Ga4GeSb2Se in #82 was studied in r2SCAN, where its computed Kane energy E_P of the lowest direct interband transition equals 9.11 eV.
CuSbS3 in #148 was studied in DD-r2SCANH with spin-orbit coupling, where its computed electronic band gap equals 0.73 eV.
Within r2SCAN+rVV10, AlICl2 in #12 is found to have a K_0 of 7 GPa.
calcium metagermanate wollastonite in #2 was studied in HSE06, where its E_form equals -2.40 eV atom⁻¹. When it is measured, the formation enthalpy is -1280 kJ/mol (298 K, thermochemical tables).
Within r2SCAN, GdY2Ni9 in #166 is found to have a site magnetic moment (max.) of 7.10 Bohr magnetons, a net magnetization of 0.36 T, an absolute value of the spin polarization at E_F of 36 % and a lowest energy among non-FM spin configurations, referenced to FM of -59 meV per magnetic atom.
defect chalcopyrite zinc thiogallate in #82 was studied in r2SCAN+rVV10, where its K_0 equals 54 GPa.
Within r2SCAN, the (221) surface of Mn3Si in Pm-3n is found to have a surface energy γ of 1.48 J m⁻².
the (01-12) Tl6WO12 surface in #148 was studied in r2SCAN, where its surface energy γ equals 0.69 J m⁻².
Within r2SCAN+rVV10, the (320) Cu2ZnSnTe2Se2 surface in #1 (remark: may be polar) is found to have a surface energy γ of 0.55 J m⁻².
Ba3Ta4O12 in #229 was studied in HSE06, where its computed electronic band gap equals 0.00 eV.
LiCa2CuN2 in #136 was studied in r2SCAN, where its atomic volume equals 15.2 Å³ per atom.
Within r2SCAN, Mg4GeN4 in #2 is found to have an atomic volume of 11.5 Å³ per atom.
Within HSE06+D3, HgCd4Se5 in R3m is found to have an atomic volume of 27.8 Å³ per atom.
Gd3AlO6 in Cmc21 was studied in r2SCAN (remark: without scattering by spins), where its r2SCAN phonon thermal conductivity in the a direction at room temperature from Boltzmann transport theory equals 4.61 W/(m K), its b-axis lattice thermal conductivity at room temperature from the Boltzmann transport equation with r2SCAN equals 3.63 W/(m K), its r2SCAN BTE lattice thermal conductivity along c at room temperature equals 5.97 W/(m K), its r2SCAN-BTE orientationally averaged lattice thermal conductivity at room temperature in the isotopically pure limit equals 4.76 W/(m K) and its phonon thermal conductivity κ_ph in the direction where it is highest, from the Boltzmann equation with r2SCAN at room temperature equals 5.97 W/(m K).
Within r2SCAN, Fe2CoB2 in #65 is found to have a K_0 of 202 GPa.
SrRuO4 in #88 (gap: G0W0, wavelength: 248, period: 100, width: 30, height: 150) was studied in r2SCAN with the gap of VASP's G0W0 from r2SCAN, with independent particles, where its n_film(248 nm) equals 2.51 and its imaginary part of the film's refractive index at 248 nm equals 1.07.
Within r2SCAN, MgSc2Te4 in Fd-3m is found to have a phonon thermal conductivity κ_ph in the direction where it is highest, from the Boltzmann equation with r2SCAN at room temperature of 4.05 W/(m K).
The (10-12) surface of CoAs2O6 in P-31m was studied in r2SCAN, where its valence band maximum below the vacuum level equals 6.33 eV.
Within r2SCANh, CsSrSiO3(OH) in #4 is found to have a magnetization M of 0.00 μB/atom.
Fe2TiSi in Fm-3m was studied in r2SCAN, where its atomic volume equals 11.2 Å³ per atom.
The (010) surface of Fe2Ir in Cmcm was studied in r2SCAN, where its WF equals 5.01 eV.
Within PBEsol, SrSc2O2 in #139 is found to have an atomic volume of 22.9 Å³ per atom.
Within r2SCAN, SmPdGa in #62 is found to have an E_form of -0.92 eV atom⁻¹.
Within HSE06, Ca4PdO6 in #167 is found to have a computed electronic band gap of 3.60 eV.
Within r2SCAN, the (110) facet of yttrium palladium borocarbide (YPd2B2C) in #139 is found to have a WF of 3.86 eV.
Hf2CoCuGe2 in P3m1 was studied in r2SCAN, where its atomic volume equals 15.7 Å³ per atom.
GeSeS in #24 was studied in r2SCANh, where its static ε_r equals 8.2.
Within HSE06, Cu2ZnSiTe2Se2 in #5 is found to have an E_form of -0.42 eV atom⁻¹.
LiNbO3-type zinc metatitanate was studied in the Bethe-Salpeter equation (on r2SCAN's bands), where its Bethe-Salpeter binding energy E_b of the first singlet exciton equals 0.604 eV, its ΔE_ST equals 117.3 meV, its first bright exciton's oscillator strength in its most strongly absorbed polarisation equals 2.2 per nm³, its first bright exciton's total oscillator strength equals 1.44 per nm³, its energy difference ΔE between the first non-dark singlet state and the lowest singlet state equals 0.000 meV and its energy of the first bright exciton relative to the lowest singlet exciton equals 95 meV.
ScInS3 in Cmc21 was studied in r2SCAN+rVV10, where its phonon thermal conductivity κ_ph in the direction where it is highest, from the Boltzmann equation with r2SCAN at room temperature equals 8.28 W/(m K).
Within r2SCAN, the (104) surface of EuIr2Si2 in I4/mmm is found to have a surface energy γ of 1.67 J m⁻².
Within r2SCAN, Sc2PdIn8 in #123 is found to have a modulus of rigidity of 25 GPa and a Young's modulus E of 68 GPa.